Simulation summary

MACE-MPA-0 (machine-learned potential) run on Cd2SnPbSb4 in No. 82 finished: G_VRH = 10.55 GPa, modulus of elasticity (Hill average) = 29.00 GPa, highest Γ-point phonon frequency of the simulation cell = 166.3 cm-1, formation energy referenced to the I-42d phases of CdSnSb2 and CdPbSb2 = -4.554 meV per atom, Poisson's ratio ν_H in the Hill approximation = 0.375, isotropic aggregate V_P = 2.987 km s⁻¹
DFT-PBEsol run on HfNbN2 in No. 194 (remark: doubtful) finished: N(E) within ~0.2 eV of E_F = 0.483 states/eV per atom
DFT-r2SCAN run on Ba2AgAsO6 in No. 87 finished: average electron effective mass = 2.32 mₑ
DFT-PBEsol run on MgSiO3 post-perovskite in No. 63, +3.38% [010]/[100] shear strain (remark: without LO-TO splitting) finished: maximum zone-center phonon frequency (no LO-TO splitting) = 805 cm-1; vs expt.: unstrained MgSiO3 (R-3): highest zone-centre phonon = 802 cm⁻¹ (powder, 293 K, Raman spectroscopy)
HISS+SOC run on ScZr2N3 in P-3m1 finished: volume per atom = 11.6 Å3/atom
TPSS run on MgSnPBi in No. 24 (remark: doubtful: it includes the strain energy of another functional's geometry) finished: enthalpy of formation = -0.14 eV per atom
DFT-r2SCAN run on HfNi2P2 in No. 164 finished: softest optical mode frequency at q = 0 (negative if unstable) = 138.3 cm-1
DFT-r2SCAN run on TiAu2 in No. 139, +1.6% [100] uniaxial strain finished: theoretical bandgap = 0.00 eV
DFT-PBEsol run on Ag2In in Fd-3m finished: enthalpy of formation = 0.02 eV per atom
DFT-PBEsol run on SnGeMo2O8 in No. 44 (remark: not the ground state) finished: formation energy referenced to the I41md phases of SnMoO4 and GeMoO4 = 6.767 meV per atom, Poisson's ratio ν_H in the Hill approximation = 0.303, isotropic aggregate V_P = 7.452 km s⁻¹, shear sound speed (polycrystalline) = 3.960 km s⁻¹, θ_D from elastic constants = 591.4 K
PET-OMat-S (machine-learned potential) run on FeRh4Ge3 in No. 123, in the unit cell of FeCo4Ge3 (remark: without LO-TO splitting) finished: maximum zone-center phonon frequency (no LO-TO splitting) = 278 cm-1
vdW-DF2 run on SrLaGa4 in No. 119, in the unit cell of SrLaSi4 finished: N(E) within ~0.2 eV of E_F = 0.782 states/eV per atom
DFT (LDA) run on Sc3InN4 in Cmmm, +4.5% biaxial strain in the (001) plane finished: strain energy E_s = 61.32 meV per atom, mean in-plane stress (negative in compression) = 18.34 GPa
DFT-PBEsol run on ordered W0.5Mo0.5Co in No. 65 finished: electrical resistivity at 300 K = 7.2 micro-ohm cm
rVV10 run on NiAs-type PtSn in No. 194 finished: N(E) within ~0.2 eV of E_F = 0.415 states/eV per atom, average Fermi velocity = 9.293 10⁵ m/s
rMS-RPBEl run on TlCdRhF6 in No. 149 finished: enthalpy of formation = -1.72 eV per atom
HSE12 run on Ga2AlP2As in No. 44 finished: theoretical smallest direct gap = 2.781 eV
r²SCAN+SOC run on FrCsAg2Te2 in No. 164 finished: enthalpy of formation = -0.76 eV per atom
DFT-HSE06 run on La2CoNiSe6 in R-3 finished: enthalpy of formation = -1.14 eV per atom
PET-MAD-S 1.6 (machine-learned potential) run on Y4HfZrN6 in C2/m, -1.2% biaxial strain in the (001) plane (remark: without LO-TO splitting) finished: maximum zone-center phonon frequency (no LO-TO splitting) = 566 cm-1
r²SCAN+D3(BJ)-ATM run on La2Si2O7 in No. 12, in the unit cell of La2Ti2O7 (remark: without LO-TO splitting) finished: maximum zone-center phonon frequency (no LO-TO splitting) = 932 cm-1
DFT-r2SCAN run on In2Al2PAs3 in No. 156 (remark: without LO-TO splitting) finished: maximum zone-center phonon frequency (no LO-TO splitting) = 420 cm-1
DFT-r2SCAN run on Mo2CrMn3 in No. 166, +1% biaxial strain parallel to (0001) (remark: without LO-TO splitting) finished: maximum zone-center phonon frequency (no LO-TO splitting) = 333 cm-1
DFT (LDA) run on ZnSeO4 in I41/a finished: enthalpy of formation = -0.97 eV per atom; vs expt.: ZnSeO4 (phase not stated): formation enthalpy = -674 kJ/mol